First-principles data

According to mBEEF, the (100) surface of Mg2AgGaSe4 (space group I-42m) (slab thickness = 6.0 Å) has a calculated minimum vertical band gap of 1.884 eV.
At the HSE06 level, gamma-TeO2 shows a calculated minimum vertical band gap of 4.584 eV. In the lab, TeO2 (alpha-TeO2 (paratellurite), P41212) shows a smallest direct gap of 3.79 eV (powder, diffuse reflectance spectroscopy).
At the TM level, the (11-20) surface of CaZnSbH (space group R-3m) (slab thickness = 10.8 Å) shows a calculated minimum vertical band gap of 1.091 eV.
At the HSE06 level, the (001) surface of Cs3H2F (space group Immm) (slab thickness = 19.6 Å) (remark: doubtful) shows a calculated minimum vertical band gap of 3.441 eV.
According to HSE06, PbCdOCl2 (space group P2_1/c) has a calculated minimum vertical band gap of 4.453 eV.
At the HSE06 level, the (100) surface of okayamalite (Ca2B2SiO7) (slab thickness = 3.5 Å) shows a calculated minimum vertical band gap of 5.534 eV.
According to HISS, the (110) surface of SrScAgSSe2 (space group Cmcm) (slab thickness = 3.8 Å) has a calculated minimum vertical band gap of 2.289 eV.
At the HISS level, the (100) surface of Cd2HgTe3 (space group Pmn21) (9.2 Å film) shows a calculated minimum vertical band gap of 2.083 eV.
According to HSEsol, the (100) surface of CsNaPo (space group P4/nmm) (10.7 Å film) has a calculated minimum vertical band gap of 2.078 eV.
According to HISS, the (100) surface of LiVF6 (space group C2/m) (slab thickness = 11.3 Å) has a calculated minimum vertical band gap of 5.481 eV.
According to HISS, the (001) surface of HfSeTe (space group F-43m) (slab thickness = 10.9 Å) has a calculated minimum vertical band gap of 0.800 eV.
At the r2SCAN level, BeZn3Se4 (space group I-42m) shows a calculated minimum vertical band gap of 2.470 eV.
At the BEEF-vdW level, the (10-10) surface of 2H-CuAlO2 (space group P63/mmc) (9.9 Å film) shows a calculated minimum vertical band gap of 2.181 eV.
At the HSE06 level, a sheet of Cu2MoSe4 (space group I-42m) (2 layers) shows a calculated minimum vertical band gap of 2.069 eV.
According to HSE06, the (010) surface of Ag2SnSe3 (space group Fdd2) (slab thickness = 12.8 Å) has a calculated minimum vertical band gap of 1.103 eV.
At the HSE06 level, the (100) surface of Pb3Sn2S4Se (space group I4mm) (4.2 Å film) shows a calculated minimum vertical band gap of 2.230 eV.
At the HISS level, the (110) surface of Y3CuO6 (space group P-1) (slab thickness = 8.6 Å) shows a calculated minimum vertical band gap of 2.993 eV.
At the HSE06 level, the (010) surface of GaAl4As2Sb3 (space group Cm) (4.2 Å film) shows a calculated minimum vertical band gap of 2.174 eV.
At the HSE06 level, the (010) surface of NaO2Br (space group P2_1/c) (slab thickness = 5.7 Å) shows a calculated minimum vertical band gap of 3.719 eV.
According to HSE06, the (010) surface of Cs2SrZn2Se4 (space group C2/m) (4.2 Å film) has a calculated minimum vertical band gap of 2.708 eV.
At the N12-SX level, the (001) surface of CdGeO3 (space group C2/c) (slab thickness = 5.3 Å) shows a calculated minimum vertical band gap of 3.148 eV.
At the PBEsol level, the (010) surface of ordered In0.6Al0.4P (space group Cm) (slab thickness = 4.0 Å) shows a calculated minimum vertical band gap of 2.026 eV. In experiments on In0.6Al0.4P (alloy, P63mc), the band gap is 2.23 eV (nanostructure, 300 K, photoluminescence).
According to MS-B86bl, a (100) slab of PtSiS (thickness t ≈ 9 Å) has a calculated minimum vertical band gap of 0.223 eV.
At the HSE06+D3(BJ) level, a sheet of Sb2SSeTe (space group C2/m) (1 layer) shows a calculated minimum vertical band gap of 1.083 eV.
At the LDA level, the (100) surface of Cs2ZrCl4Br2 (space group C2/m) (slab thickness = 12.8 Å) shows a calculated minimum vertical band gap of 3.190 eV.
At the BEEF-vdW level, the (11-20) surface of ordered AlP0.5As0.25Sb0.25 (space group P3m1) (slab thickness = 4.0 Å) shows a calculated minimum vertical band gap of 2.132 eV.
According to r2SCAN+D3(BJ)-ATM+SOC, ordered In0.5Ga0.5S0.5Te0.5 (space group R3m) has a calculated minimum vertical band gap of 0.990 eV.
At the r2SCAN level, MgY2HfO6 (space group P2_1/c) shows a calculated minimum vertical band gap of 5.585 eV.
At the HSE06 level, the (110) surface of Al2SiTe (space group I-42d) (slab thickness = 6.3 Å) shows a calculated minimum vertical band gap of 0.492 eV.
At the HISS level, the (010) surface of ordered Sn0.4Ge0.6Te (space group Cm) (slab thickness = 4.3 Å) shows a calculated minimum vertical band gap of 1.027 eV.
At the HSE06 level, the (11-20) surface of ordered MgS0.5Te0.5 (space group R3m) (slab thickness = 12.8 Å) shows a calculated minimum vertical band gap of 2.987 eV.
At the HSE06 level, the (11-20) surface of Sr2PtNiO6 (space group R-3) (slab thickness = 8.3 Å) (remark: doubtful) shows a calculated minimum vertical band gap of 0.459 eV.